Computed values

* rhombohedral aluminum carbide: PET-OMAD-S (machine-learned potential) bulk modulus B 162 GPa [experiment: bulk modulus = 233 GPa]
* MgGeN2 (R-3m), +3% biaxial strain in the (0001) plane: DFT-PBEsol bulk modulus B 155 GPa
* wurtzite copper(I) iodide: DFT-PBEsol bulk modulus B 49 GPa [experiment: CuI (F-43m): bulk modulus = 36.6 GPa (powder, high-pressure neutron diffraction)]
* B2 TaMo, same cell size and shape as WMo: DFT-PBEsol bulk modulus B 303 GPa
* GaAlSb2 (P-4m2): PET-OMAD-S (machine-learned potential) bulk modulus B 48 GPa
* InSc₂N₃ (P3m1, #156): DFT-PBEsol bulk modulus B 144 GPa
* NaCl-type rubidium hydride: DFT (LDA) bulk modulus B 15 GPa [experiment: bulk modulus = 10 GPa (powder, high-pressure X-ray diffraction)]
* Ba₃CdO₄ (Pm-3m, #221): DFT (LDA) bulk modulus B 92 GPa
* wurtzite cadmium selenide: DFT-PBE bulk modulus B 45 GPa [experiment: bulk modulus = 55 GPa]
* Rb₂ClF (P4/mmm, #123): DFT-PBEsol bulk modulus B 20 GPa
* In₂AlSb₃ (I-4m2, #119): DFT-PBEsol bulk modulus B 46 GPa
* rubidium superoxide (I4/mmm, #139): PET-OMAD-S (machine-learned potential) bulk modulus B 28 GPa
* KRh₂P₂ (I4/mmm, #139): PET-OMAD-S (machine-learned potential) bulk modulus B 55 GPa
* tetragonal lead titanate, ε_biax = +1.6% in the (001) plane: DFT-PBEsol bulk modulus B 94 GPa [experiment: unstrained PbTiO3 (tetragonal perovskite, P4mm): bulk modulus = 82.4 GPa (Birch-Murnaghan fit, K0' assumed 4.0, X-ray diffraction compression)]
* aluminum: DFT-PBEsol bulk modulus B 83 GPa [experiment: bulk modulus = 70 GPa (approximate)]
* GeSiC₂ (P-4m2, #115), +0.5% strain applied along the [001] axis: DFT-PBEsol bulk modulus B 202 GPa